DFT results

* ordered W0.75Mo0.25Ge0.25Si1.75 (space group Cm): r2SCAN meta-GGA lattice constant a 8.484 Å, lattice constant b 3.226 Å, lattice constant c 12.47 Å, density 9.313 g/cm³, mean distance to the nearest neighbour 2.592 Å, β of the conventional cell 106.7 °
* Hf2MoN4Zr (space group P3m1): PET-OMAD-S (machine-learned potential) bulk modulus 256 GPa
* Cd5S6Zn (space group P3m1), -1% biaxial strain in the (0001) plane: DFT (PBEsol) strain normal to the (0001) plane 0.865 %
* Al2As4BGa (space group P-42m), +2.4% biaxial strain in the (001) plane, other dimensions held: r2SCAN+rVV10 computed band gap 0.57 eV
* MgSi8Ti11 (space group P4/m), +1.6% biaxial strain in the (001) plane: r2SCAN meta-GGA density of states within about 0.4 eV of the Fermi level 0.683 states/eV per atom
* ordered Ta0.5Nb1.5CN (space group R-3m), -0.8% biaxial strain in the (0001) plane: MACE-MPA-0 (machine-learned potential) energy relative to the unstrained cell 1.704 meV/atom, mean in-plane stress, positive in tension -3.011 GPa
* MoSi6W2 (space group C2/m): MACE-MPA-0 (machine-learned potential) lowest optical phonon at the zone centre (negative if imaginary) 134.4 cm⁻¹
* As2In3P (space group Pmm2): MACE-MPA-0 (machine-learned potential) shear modulus (Hill average) 23.24 GPa, Young's modulus (Hill average) 61.53 GPa, Poisson's ratio (Hill average) 0.324, Vickers hardness (empirical estimate) 3.508 GPa, longitudinal speed of sound in a polycrystal 4.190 km/s, transverse speed of sound in a polycrystal 2.138 km/s
* ordered Sc0.25In0.25Al0.5N (space group P2/m): SevenNet-l3i5 (machine-learned potential) volume 10.3 Å³/atom
* AlGaAs2 (space group Pmn21): DFT-LDA density 4.580 g/cm³, mean distance to the nearest neighbour 2.436 Å
* ordered Ga0.75Al0.25As (space group Pm), +4.5% shear strain between [001] and [100]: PET-OMat-S+D3(BJ) (machine-learned potential) energy relative to the unstrained cell 4.791 meV/atom, shear stress 1.489 GPa
* GaP (space group I4mm), at 1.5 GPa: rVV10 lowest optical phonon at the zone centre (negative if imaginary) 187.6 cm⁻¹
* ordered Sn0.5Ge0.5 (space group R-3m), +2% biaxial strain in the (0001) plane: DFT-LDA computed band gap 0.00 eV
* ordered AlSe0.25S0.75 (space group P3m1): r2SCAN meta-GGA hole mass (harmonic mean over directions) 0.584 m_e
* Al2As2BP (space group Imm2): DFT (PBE) volume 19.1 Å³/atom
* AuLi2Sb (space group F-43m), +1.6% uniaxial strain along [111]: r2SCAN meta-GGA volume 17.7 Å³/atom; vs lab value: unstrained AuLi2Sb (F-43m): volume 16.71 Å³/atom (diffraction)
* B2LuOs3 (space group P6/mmm): CHGNet 0.3.0 (machine-learned potential) volume 13.3 Å³/atom; vs lab value: volume 13.16 Å³/atom (diffraction)
* Ga2InO6Sc (space group P3m1), +1% biaxial strain in the (0001) plane: DFT (PBEsol) mean electron effective mass 0.23 m_e
* ordered Sc0.25Ga0.5Al0.25N (space group Cm): DFT (PBE) density 5.568 g/cm³, mean distance to the nearest neighbour 2.062 Å, lattice constant a 12.91 Å, lattice constant b 4.366 Å, lattice constant c 8.489 Å, β of the conventional cell 90.03 °
* N4OSTi4 (space group Cm), +2.25% shear strain between [001] and [010]: DFT (PBEsol) mean electron effective mass 1.01 m_e
* wurtzite ZnO (space group P63mc): DFT (PBEsol) shear modulus (Hill average) 39.33 GPa, Young's modulus (Hill average) 108.3 GPa, elastic constant C11 201.7 GPa, elastic constant C12 125.6 GPa, elastic constant C13 112.2 GPa; vs lab value: shear modulus 45 GPa (hexagonal, polycrystal, 293 K), Young's modulus 123 GPa, C11 210 GPa (single crystal), C12 121.1 GPa (single crystal), C13 105.1 GPa (zincite, single crystal, 298 K)
* ordered Ga0.25Al0.75P0.5As0.5 (space group Pm): GFN1-xTB (tight binding) volume 21.8 Å³/atom
* C5Nb3W3 (space group Cm), +2.4% uniaxial strain along [100]: PW91 computed band gap 0.00 eV
* Au3SbSn (space group P2/m): DFT-LDA volume 22.2 Å³/atom